First-principles data

Calculations on Ni substituting for Si (site 1 of 5) in W4GeSi7 in Amm2 (1 in 21) with MACE-MPA-0 (machine-learned potential) yield a substitution energy of 0.77 eV.
In the lab, undoped ZnSe (wurtzite, P63mc) shows a band gap of 2.8 eV (300 K, direct). Calculations on a neutral Cu interstitial in wurtzite ZnSe in P63mc (36-atom cell) with PBE yield a calculated widest gap near the Fermi level of 0.957 eV and a calculated gap between filled and empty levels of 0.000 eV.
Measurements on WSSe (P3m1) find an optical gap of 1.89 eV (film, 1 layer, 4 K, reflectance contrast and photoluminescence). Calculations on WSSe in P-3m1 with HSE06@PBE yield a calculated band gap of 1.16 eV.
Calculations on a neutral Y-on-Mg antisite (Y_Mg) (site 1 of 2) in C14 YMg2 (36-atom simulation cell) with r2SCAN yield a density of states within about 0.4 eV of the Fermi level of 0.981 states/eV per atom.
Calculations on Ti3ZrN4 in C2/m with PBE yield a shortest distance between two atoms of 2.077 Å.
Calculations on the NiPd2RuGe2 (001) surface in P-4m2 (thickness t = 6.5 Å) with PBEsol yield a density of states within about 0.2 eV of the Fermi level of 1.205 states/eV per atom.
Calculations on GaInPAs in R3m with PET-MAD-S 1.6 (machine-learned potential) yield an energy of formation of -0.36 eV per atom.
Calculations on a Sb substitutional on Te (Sb_Te) (site 1 of 4) in Te4S5 in P1 (6.25% Sb doping) with PBEsol yield a calculated widest gap near the Fermi level of 0.567 eV and a calculated gap between filled and empty levels of 0.000 eV.
With r2SCAN, we obtain for the neutral Nb vacancy (V_Nb) (site 2 of 2) in Nb2YLaO8 in C2 (24-atom simulation cell) a mean outward shift of the defect site's first shell of neighbours of -0.515 Å and a largest shift of a host atom of 1.889 Å.
With HSE06@PBE, we obtain for the ZrHfO4 (010) surface in Pc (thickness t = 15.1 Å) an electron affinity of 2.92 eV.
Calculations on Sb substituting for Si (site 1 of 5) in GeSi5C5Sn in P3m1 (1 in 15) with PBEsol yield a substitution energy of 3.32 eV.
With PBEsol, we obtain for GaAl2In3P3As3 in Cm (remark: doubtful) a static permittivity of 13.8.
Calculations on the (110) surface of SnPtSe4 in Imma (10.9 Å film) with r2SCAN yield an electron affinity of 5.26 eV.
With EAM (force field), we obtain for Fe2CoNi in Cmcm (remark: doubtful: it relaxed to a cell whose proportions differ from the given one's by over 8%) a bulk modulus of 157 GPa.
With r2SCAN, we obtain for the neutral O vacancy (V_O) (next to 2 Ti) in SnTi2Pb3O9 in Cmm2 (30-atom simulation cell) a calculated widest gap near the Fermi level of 1.219 eV and a calculated gap between filled and empty levels of 0.872 eV.
Calculations on a nanosheet of Bi2Te3 in R-3m (3 monolayers) with PBE+D3(BJ) yield a hole mass (harmonic mean over directions) of 0.300 m_e.
Calculations on the AgSrSeF (100) surface in P4/nmm (thickness t = 10.5 Å) with PBEsol (remark: doubtful: it includes the strain energy of another functional's geometry) yield a surface energy of 0.68 J/m².
With PBE+D3(BJ), we obtain for Rb2CdCl4 in I4/mmm an energy of formation of -1.73 eV per atom.
With PBEsol, we obtain for a N substitutional on O (N_O) (site 2 of 6) in Ti2ZrPb3O9 in Pmm2 (5.56% N doping) (remark: doubtful: the moment doesn't fit the electron count, so bands are partly filled on this k-mesh) a net spin moment of the cell of 0.815 μB and a largest spin moment on one atom of 0.348 μB.
With PBE+D3(BJ), we obtain for a nanosheet of Mo2S3Te in Cm (2 monolayers) an ionization potential of 5.07 eV.
With PBEsol, we obtain for Zn2SSe in Pmn2_1 a lattice constant a of 3.876 Å, a lattice constant b of 6.725 Å and a lattice constant c of 6.364 Å.
Experimentally, bulk SrS (rock salt, Fm-3m) has a band gap of 4.3 eV (indirect). Calculations on the (110) surface of rock-salt SrS in Fm-3m (12.9 Å film) with PBE0@PBE yield a calculated band gap of 3.85 eV.
Calculations on the Al3As2Sb (100) surface in Imm2 (thickness t = 8.3 Å) with LDA (remark: doubtful: it includes the strain energy of another functional's geometry) yield a surface energy of 0.79 J/m².
With revPBE, we obtain for the (110) surface of zinc-blende BP in F-43m (4.8 Å film) a work function of 5.86 eV.
With r2SCAN+D3(BJ)-ATM, we obtain for the neutral Ba vacancy (V_Ba) (site 2 of 2) in Ti2SnBa3O9 in Cmm2 (30-atom simulation cell) (remark: doubtful) a net spin moment of the cell of 1.992 μB.
With PBE+D4, we obtain for a neutral S interstitial (S_i) in Hg2Cd3S4Se in Cm (supercell size: 30 atoms, reference: pure elements) (remark: doubtful: it includes the strain energy of another functional's geometry) a defect formation energy of 0.99 eV.
With PBE, we obtain for Au2Ni3 in R-3m (remark: doubtful: it includes the strain energy of another functional's geometry) an energy of formation of 0.25 eV per atom.
Calculations on the Si2CGe (11-20) surface in R3m (thickness t = 6.7 Å) with PBEsol (remark: doubtful: the cells may differ in a second way, such as a distortion that only some of them made, so their differences needn't come from the stated change) yield a surface energy of 0.75 J/m².
With PBEsol, we obtain for the Ni2GeNb (100) surface in Pmmn (thickness t = 8.0 Å) a density of states within about 0.2 eV of the Fermi level of 1.030 states/eV per atom.
In experiments on bulk InP (cubic (-43m), F-43m), the band gap is 1.35 eV. Calculations on the cubic InP (110) surface in F-43m (thickness t = 12.6 Å) with PBE0@PBE yield a calculated smallest direct gap of 2.264 eV.
Calculations on the NbSi2C3 (11-20) surface in P3m1 (thickness t = 4.7 Å) with r2SCAN yield a calculated band gap of 0.00 eV.
Experimentally, TiSe (Pnma) has a volume of 17.56 Å³/atom (diffraction). With PBE, we obtain for TiSe in Pnma a volume of 17.6 Å³ per atom.